First-principles data

HfZr2O6 (C2, No. 5) | PBE | mean distance from the Zr site to its 4 nearest neighbours 1.969 Å
rock-salt yttrium antimonide, external pressure of 4.5 GPa | r²SCAN | volume 28.0 Å³ per atom [lab value: YSb (Fm-3m) at ambient pressure: volume = 29.28 Å³/atom (diffraction)]
Mg2CdIn2SiO8 (Cm, No. 8), biaxially strained by +1.6% in the (001) plane | PBE0@PBE | theoretical smallest direct gap 3.670 eV
LaY (R3m, No. 160), external pressure of 4 GPa | PBEsol | density of states within about 0.2 eV of the Fermi level 1.314 states/eV per atom | enthalpy relative to the P-6m2 structure -49.31 meV/atom